Y2SiSe (R-3m) was studied in optB88-vdW, where its average volume per atom equals 24.7 Å3/atom. Ti2Rh (I4/mmm) (-3% uniaxial strain along [001]) was studied in r2SCAN, where its average volume per atom equals 15.0 Å3/atom. Within PBEsol, AlK₂H₅ (P4/mmm) is found to have an average volume per atom of 15.0 Å3/atom. Zr4Si7Ge (Cm) was studied in PET-MAD-S 1.6 (machine-learned potential), where its average volume per atom equals 17.0 Å3/atom. Within HSE06, aluminium (R3̄m) is found to have an average volume per atom of 23.4 Å3/atom. Experimentally, Al (Fm-3m) has a volume of 16.60 Å³/atom (diffraction). Mo₂V₅ (I4/mmm) was studied in PBEsol, where its average volume per atom equals 13.6 Å3/atom. Within PBEsol, L12 Pt₃Fe (Pm3̄m) (-0.8% isotropic strain within the (001) plane) (remark: not the ground state) is found to have an average volume per atom of 14.3 Å3/atom. As measured, unstrained Pt3Fe (Pm-3m) has a volume of 14.42 Å³/atom (diffraction). Within BEEF-vdW, HfTiB4 (Immm) is found to have an average volume per atom of 9.3 Å3/atom. Cu3AsS4 (P-43m) (+1.6% biaxial strain in the (001) plane) was studied in PBEsol, where its average volume per atom equals 18.0 Å3/atom. Experimentally, unstrained Cu3AsS4 (Pmn21) has a volume of 18.46 Å³/atom (diffraction). Within LDA, Ti6Ga2C (P4/mmm) (-2% uniaxial strain along [001]) is found to have an average volume per atom of 14.2 Å3/atom. Within HSE03, InCuPdHf (F4̄3m) is found to have an average volume per atom of 17.0 Å3/atom. Within r2SCAN, PbNaH (P2₁/m) is found to have an average volume per atom of 22.8 Å3/atom.